Simulation summary

Nb3Cl7 (space group Cmce) by r2SCAN shifted to the HSE06 gap → static refractive index n(0) 2.73, optical dielectric constant 7.45, n(589 nm) 2.09, birefringence Δn at long wavelengths 0.090, refractive-index anisotropy at 589 nm 0.188, direct optical absorption onset E_onset at 1 μm⁻¹ 1.46 eV
SrGeSeO6 (space group P312) by r2SCAN shifted to the HSE06 gap → static refractive index n(0) 1.80, optical dielectric constant 3.25, n(589 nm) 1.83, birefringence Δn at long wavelengths 0.040, refractive-index anisotropy at 589 nm 0.044, Abbe number 49
IrSrTeO6 (space group P312) by r2SCAN shifted to the HSE06 gap → static refractive index n(0) 2.16, optical dielectric constant 4.67, n(589 nm) 2.02, birefringence Δn at long wavelengths 0.388, refractive-index anisotropy at 589 nm 0.431, direct optical absorption onset E_onset at 1 μm⁻¹ 1.79 eV
chalcopyrite cadmium germanium phosphide (space group I-42d) by r2SCAN shifted to the HSE06 gap → static refractive index n(0) 3.17, optical dielectric constant 10.1, n(589 nm) 3.77, birefringence Δn at long wavelengths 0.008, refractive-index anisotropy at 589 nm 0.031, direct optical absorption onset E_onset at 1 μm⁻¹ 1.88 eV [observed: refractive index 3.15 (chalcopyrite, at 10600 nm), electronic permittivity 9.85 (chalcopyrite), size of the birefringence 0.0135 (at 2100 nm, optically positive, prism)]
Ni2ZnTeO6 (space group Pnnm) by r2SCAN+U shifted to the HSE06 gap → static refractive index n(0) 2.00, optical dielectric constant 4.02, n(589 nm) 2.05, birefringence Δn at long wavelengths 0.052, refractive-index anisotropy at 589 nm 0.051, Abbe number 27
GdSr3Sb3 (space group Cc) by r2SCAN+rVV10 shifted to the HSE06 gap → static refractive index n(0) 3.31, optical dielectric constant 11.0, n(589 nm) 4.00, birefringence Δn at long wavelengths 0.055, refractive-index anisotropy at 589 nm 0.209, direct optical absorption onset E_onset at 1 μm⁻¹ 1.30 eV
InTlAs2O7 (space group P-1) by r2SCAN shifted to the HSE06 gap → static refractive index n(0) 1.83, optical dielectric constant 3.35, n(589 nm) 1.87, birefringence Δn at long wavelengths 0.016, refractive-index anisotropy at 589 nm 0.017, Abbe number 33
AgLaBaCl6 (space group P-31c) by r2SCAN+rVV10 shifted to the HSE06 gap → static refractive index n(0) 1.71, optical dielectric constant 2.92, n(589 nm) 1.73, birefringence Δn at long wavelengths 0.006, refractive-index anisotropy at 589 nm 0.006, Abbe number 42
silver astatide (AgAt) (space group F-43m) by r2SCAN shifted to the HSE06 gap+SOC → static refractive index n(0) 2.65, optical dielectric constant 7.01, n(589 nm) 2.52, direct optical absorption onset E_onset at 1 μm⁻¹ 0.71 eV, calculated offset of the absorption onset above the band gap 0.00 eV, direct optical absorption onset E_onset at 10 μm⁻¹ 2.45 eV
skutterudite Os4ThAs12 by r2SCAN shifted to the HSE06 gap → static refractive index n(0) 4.43, optical dielectric constant 19.6, n(589 nm) 4.87, direct optical absorption onset E_onset at 1 μm⁻¹ 1.14 eV, calculated offset of the absorption onset above the band gap 0.43 eV, direct optical absorption onset E_onset at 10 μm⁻¹ 1.67 eV
NH4Ti(C2O4)2·2H2O (space group P6422) by r2SCAN+U+rVV10 shifted to the HSE06 gap → static refractive index n(0) 1.63, optical dielectric constant 2.65, n(589 nm) 1.68, birefringence Δn at long wavelengths 0.033, refractive-index anisotropy at 589 nm 0.010, Abbe number 9.0
C22H30Cl4N8Pd (space group P-1) by r2SCAN+rVV10 shifted to the HSE06 gap → static refractive index n(0) 1.70, optical dielectric constant 2.88, n(589 nm) 1.72, birefringence Δn at long wavelengths 0.181, refractive-index anisotropy at 589 nm 0.191, Abbe number 37